We ran r2SCAN+rVV10 on SrHf(BO3)2 (space group R-3c) and found that its formation energy from the elements is -3.24 eV/atom.
We ran r2SCAN meta-GGA on W4Si8O27 (space group P4) and found that its density ρ is 3.87 g/cm³, its E_compound − E_competing phases is 124 meV atom⁻¹ and its E_coh per atom is 6.36 eV/atom.
We ran r2SCAN meta-GGA on Ni2PtGa3 (space group P6/mmm) and found that its density ρ is 9.57 g/cm³, its E_compound − E_competing phases is 0 meV atom⁻¹, its E_coh per atom is 4.41 eV/atom and its total density of states (TDOS) at E_F is 0.33 per eV per atom.
We ran r2SCAN meta-GGA on CaCuSb (space group P63/mmc) and found that its B_0 is 58 GPa.
When CuV3O8 (space group P-1) is calculated with r2SCAN+rVV10, the density ρ is 3.93 g/cm³, the E_compound − E_competing phases is 40 meV atom⁻¹ and the E_coh per atom is 5.73 eV/atom.
We ran r2SCAN meta-GGA on Sc2ZrO (space group Cmmm) and found that its formation energy from the elements is -1.57 eV/atom.
We ran r2SCAN meta-GGA on RhIrO4(130) surface (space group Cmmm) and found that its electron work function is 5.98 eV.
When the (10-2) surface of Cd6ZnSb2Te4 (space group P21/c) is calculated with r2SCAN+rVV10, the γ_surf is 0.59 J m⁻².
We ran r2SCAN meta-GGA on Ti3C (space group Immm) and found that its density ρ is 4.42 g/cm³, its E_compound − E_competing phases is 79 meV atom⁻¹, its E_coh per atom is 5.89 eV/atom and its total density of states (TDOS) at E_F is 0.90 per eV per atom.
When the (102) surface of CsTeO3F (space group P21/c) is calculated with r2SCAN+rVV10, the γ_surf is 0.26 J m⁻².
When Sc5Rh2 (space group C2/c) is calculated with r2SCAN meta-GGA, the density ρ is 4.84 g/cm³, the E_compound − E_competing phases is 19 meV atom⁻¹, the E_coh per atom is 5.05 eV/atom and the total density of states (TDOS) at E_F is 1.02 per eV per atom.
When Y3Zr2PbSn2(001) surface (space group Cmcm) is calculated with r2SCAN meta-GGA, the ΔE_ads of undissociated CH4 at the r²SCAN level is -0.22 eV.
We ran r2SCAN meta-GGA on CaMgAl2Si2N6(13-3) surface (space group Pc) and found that its γ_surf is 1.81 J m⁻².
When BaAg2GeS4 (space group I-42m) is calculated with an optimally tuned hybrid with spin-orbit coupling, the theoretical electronic band gap is 2.10 eV. When it is measured, the band gap is 2.02 eV (powder, UV-Vis-NIR diffuse reflectance).
When Fe2VAl (space group Fm-3m) is calculated with derived from r2SCAN, and from the RPA on the lowest face (on RPBE's orbitals, with r2SCAN's relaxation), the RPA Griffith toughness is 1.57 MPa √m.
When Ca3HfP2Se2 (space group Cmmm) is calculated with r2SCAN+rVV10, the net magnetization is 0.00 μ_B/atom.
We ran r2SCAN meta-GGA on CsRaBiTeO6 (space group P42/mmc) and found that its B_0 is 122 GPa.
When MgCdBe2S4 (space group C2221) is calculated with HSE06 hybrid DFT, the theoretical minimum direct band gap is 4.01 eV.
We ran r2SCAN+D4 on Pr7O8Te2 (space group R-3m) and found that its V/N is 19.2 Å^3/atom.
When Sr2CaF6 (space group Immm) is calculated with r2SCAN+rVV10, the theoretical electronic band gap is 7.57 eV.
When NaCa3Sn8P8 (space group R-3m) is calculated with r2SCAN meta-GGA, the net magnetization is 0.00 μ_B/atom.
When ZnBeO2 (space group Pna21) is calculated with an optimally tuned hybrid with spin-orbit coupling, the theoretical electronic band gap is 5.97 eV.
We ran HSE06 hybrid DFT on La2MgSiN4 (space group P21/m) and found that its theoretical electronic band gap is 2.02 eV.
When Sr5Nb2O10 (space group C2) is calculated with r2SCAN meta-GGA, the theoretical minimum direct band gap is 3.16 eV.
When RbMg2BiTe (space group Pnma) is calculated with r2SCAN+rVV10, the B_0 is 25 GPa.
When a neutral Hf vacancy defect in Hf3CN2 (space group Immm) is calculated with r2SCAN with the RPA's correction, the RPA-corrected E_f(V_X) for the least electronegative element X is 3.63 eV.
When Mo3Au2N2 (space group P63/mmc) is calculated with r2SCAN, Reuss's bound at 300 K, the B_R (300 K, r2SCAN) is 233.1 GPa.
We ran r2SCAN meta-GGA on Mo5Si3C (space group P63/mcm) and found that its B_0 is 252 GPa.
We ran r2SCAN meta-GGA on Ba7PtTi32O72 (space group Amm2) and found that its net magnetization is 0.00 μ_B/atom.
When SbAs3O9 (space group P21/c) is calculated with HSEsol, the theoretical minimum direct band gap is 4.28 eV, the theoretical energy gap including spin-orbit interaction is 4.24 eV, the density ρ is 3.65 g/cm³ and the E_compound − E_competing phases is 76 meV atom⁻¹.
We ran r2SCAN+D4 on GeTe2 (space group P42/nmc) (no spin) and found that its formation energy from the elements is 0.00 eV/atom.
We ran r2SCAN, against HSE06's band edges on H at an interstitial site in Sm6Ge2RuS14 (space group P3) (remark: 4f levels left out) and found that its E_C − E_D is 0.85 eV, its depth of the defect's deepest level from the nearer band edge is 0.85 eV, its defect acceptor level above the valence band edge is 1.37 eV and its formation energy of interstitial H⁺ with the Fermi level at the valence band maximum is 0.04 eV.